Simulation summary

[r2SCAN] CrBiTe2 [R-3m]: net moment = 0.00 μB/atom
[r2SCAN] ZnTiGa2 [P4/mmm], with the lattice vectors of MgTiGa2: mean distance to the nearest neighbour = 2.819 Å, mean distance from the Zn site to its 12 nearest neighbours = 2.840 Å
[HSE06] K3NiO2 [P4_2/mnm]: largest spin moment on one atom = 0.933 μB
[MS1] CrPt9Ag2 [P4/mmm]: density of states within about 0.4 eV of the Fermi level = 0.887 states/eV per atom, spin polarisation near the Fermi level = 9.59 %, largest spin moment on one atom = 2.698 μB
[MACE-MPA-0 (machine-learned potential)] Nb4N5 [I4/m]: volume = 11.4 Å³/atom; vs measured: volume = 11.28 Å³/atom (diffraction)
[PET-OMAD-S (machine-learned potential)] ordered RbCuS0.5Te0.5 [Amm2]: energy of formation = -0.60 eV/atom
[PBEsol] InMn4NiSe8 [F-43m]: theoretical band gap = 0.00 eV
[N12-SX] W2CrS4Se2 [P3m1]: theoretical band gap = 1.03 eV
[SCAN] InGaAlP3 [P3m1]: volume = 22.0 Å³/atom
[PBEsol] Rh4NiPtZn6 [I4/mmm]: volume = 13.1 Å³/atom
[r2SCAN] KAu2P [I-42d], -1.5% (001) biaxial strain: volume = 30.0 Å³/atom
[r2SCAN] RbNiO6I [P312], external pressure of 6 GPa (remark: doubtful: two programs disagree under PBEsol): mean electron mass = 2.71 m_e
[HSE06] HfNbSi2C4 [P3m1] (remark: doubtful: it includes the strain energy of another functional's geometry): energy of formation = -0.05 eV/atom
[PET-OMat-S (machine-learned potential)] CoPd5 [R32] (remark: without LO-TO splitting): top optical phonon = 220 cm-1
[rMS-RPBEl] CaPt6B2 [P6/mmm], at 4.5 GPa: volume = 15.9 Å³/atom
[PET-OMat-S (machine-learned potential)] MgLaCu2 [Fm-3m]: volume = 20.4 Å³/atom
[PBEsol] Au3RuF7 [Imm2]: density of states within about 0.4 eV of the Fermi level = 0.535 states/eV per atom, spin polarisation near the Fermi level = -28.72 %, largest spin moment on one atom = 1.419 μB
[LDA] Ti4CoNi3 [Cm], 50% unlike-species pairs, Cm ordering: theoretical band gap = 0.00 eV
[PBEsol] MoCo3 [P-6m2]: energy of formation = 0.18 eV/atom; vs measured: MoCo3 (P63/mmc): formation enthalpy = -21.2 kJ/mol (298 K, solid-electrolyte emf data)
[PBEsol] NiSi [C2]: energy of formation = -0.37 eV/atom; vs measured: NiSi (Pnma): formation enthalpy = -89.6 kJ/mol (298 K)
[r²SCANh] In2Te2S3 [C2/m]: theoretical band gap = 1.14 eV
[r2SCAN] ordered GaAs0.5P0.5 [Pmc2_1]: shear modulus (Hill average) = 51.95 GPa, Young's modulus (Hill average) = 128.0 GPa, Poisson's ratio (Hill average) = 0.232, Vickers hardness (empirical estimate) = 7.844 GPa, longitudinal speed of sound in a polycrystal = 5.600 km/s
[PBEsol] Zr3Sn [P6_3/mmc]: density of states within about 0.2 eV of the Fermi level = 0.836 states/eV per atom
[r2SCAN] Hf6SnBi2 [P-62m], -1.5% [0001] uniaxial strain: density of states within about 0.2 eV of the Fermi level = 0.408 states/eV per atom, energy relative to the unstrained cell = 2.010 meV/atom, uniaxial stress, positive in tension = -1.771 GPa
[r2SCAN] ordered Ba0.25Sr0.25Ca0.5Se2 [P422], with the lattice vectors of BaSrCa2Te8: hole mass (harmonic mean over directions) = 0.579 m_e
[LDA] LaNiBi2 [P4/nmm]: theoretical band gap = 0.00 eV
[HSE06] InGa3BP5 [R3m], -1.5% biaxial strain in the (11-20) plane: strain normal to the (11-20) plane = 0.977 %
[mBEEF] LaNiGa3 [I4mm]: density of states within about 0.2 eV of the Fermi level = 0.478 states/eV per atom
[TPSS] MoCo2Pt [I4/mmm], at 2.5 GPa: net moment = 0.00 μB/atom
[AM05] CoNiB2 [Pmc2_1] (remark: doubtful: it includes the strain energy of another functional's geometry): energy of formation = -0.40 eV/atom
[MACE-MPA-0 (machine-learned potential)] Mg2Cd3S3Se2 [Imm2]: volume = 26.5 Å³/atom
[SevenNet-l3i5 (machine-learned potential)] BaAuGa [Pnma] (remark: doubtful: it relaxed to a cell whose proportions differ from the given one's by over 8%): energy of formation = -0.60 eV/atom